formula; symmetry; case; expt.; functional; result
celestite (SrSO4); -; -; -; DFT-r2SCAN; "elongation of the Wulff polyhedron 1.08; Wulff shape flatness 1.13; Wulff area fraction of the main facet family 52 %; ⟨γ⟩_Wulff 0.45 J/m²; E_f of a 5 nm nanoparticle -2.371 eV atom⁻¹; sphericity of the Wulff shape 0.87"
α-Bi2O2(SeO3); -; -; -; r²SCAN+rVV10; "G 25 GPa; Young's modulus E 65 GPa"
Sc2InS; P63/mmc; -; -; r²SCAN+rVV10; proportion of the equilibrium crystal habit covered by {0001} faces 3.5 %
spinel ZnIn2O4; -; -; -; G₀W₀@r²SCAN (with r²SCAN's spin-orbit coupling added); calculated ΔEg (direct minus fundamental, SOC-corrected G0W0) 0.04 eV
LaNi2Ga3; P6/mmm; (30-31)-oriented surface, NSP calculation; -; DFT-r2SCAN; surface formation energy 1.29 J/m²
TmRuZn; Pnma; (210) surface; -; DFT-r2SCAN; surface formation energy 1.41 J/m²
Bi6Ti3WO18; P1; -; -; DFT-r2SCAN; "density 8.44 g/cm3; ΔE vs. competing phases 0 meV per atom; atomization energy per atom 5.25 eV atom⁻¹"
Ba3In2O6; I4/mmm; -; volume = 17.29 Å³/atom (diffraction); DFT-r2SCAN; mean atomic volume 17.4 Å^3/atom